Calculated properties

Sn2PtS3Se3 (No. 8), +2.4% equibiaxial strain in (001), other strain components zero / r²SCAN+rVV10 / theoretical band gap 1.13 eV
ordered GaP0.5As0.5 (No. 156), with the lattice vectors of In2PAs / PBE+D4 / theoretical band gap 0.00 eV; vs measured: unstrained GaP0.5As0.5 (alloy, F-43m): band gap = 2.0 eV (300 K)
Cs2PdBr6 (Fm-3m), on the lattice of Cs2PdI6 / HSEsol / theoretical band gap 1.91 eV; vs measured: unstrained Cs2PdBr6 (Fm-3m): band gap = 1.6 eV (indirect)
FeRhPtAl (Pmmm), +2% uniaxial strain along [010] / GGA-PBEsol / theoretical band gap 0.00 eV
Pb9TiO11 (No. 75), ε_biax = -0.75% in the (001) plane / PBE+D3(BJ) / theoretical band gap 1.69 eV
AuAlTeSe (No. 25), under an applied pressure of 8 GPa / PBEsol+D3(BJ) / theoretical band gap 0.00 eV
TaOBrI, 2D form / HSE06 / theoretical band gap 1.89 eV
VZr2CN2 (No. 71) / GGA-PBEsol / theoretical band gap 0.00 eV
PbCdTe2 (No. 156), under an applied pressure of 1 GPa / mBJ / theoretical band gap 1.15 eV
Na2CoAlO4 (C2/m) / GGA-PBE / theoretical band gap 1.23 eV
ordered Ga0.5Al0.5N (No. 156), ε_biax = +0.75% in the (11-20) plane / LDA / theoretical band gap 3.04 eV
Si2CGe (No. 115) / GFN1-xTB (tight binding) / theoretical band gap 0.37 eV
SiGe (P-6m2), -1.5% biaxial strain in the (10-10) plane, other dimensions held / GW (G0W0 from PBE) / theoretical band gap 0.70 eV; vs measured: Si0.5Ge0.5 (alloy, amorphous): optical gap = 1.45 eV (film, hydrogenated a-Si,Ge:H, about 50 at.% Ge, glow discharge, Tauc plot)
cubic HfO2 (Fm-3m) / GW (G0W0 from PBE) / theoretical band gap 5.43 eV; vs measured: HfO2 (monoclinic, P21/c): band gap = 6.0 eV (approximate)
GeSe (Pnma), on the lattice of GeS / HSE06 / theoretical band gap 0.77 eV; vs measured: unstrained GeSe (Pnma): band gap = 1.2 eV (optical)
cotunnite-type BaH2, +2.4% axial strain in the [100] direction / GLLB-SC / theoretical band gap 5.55 eV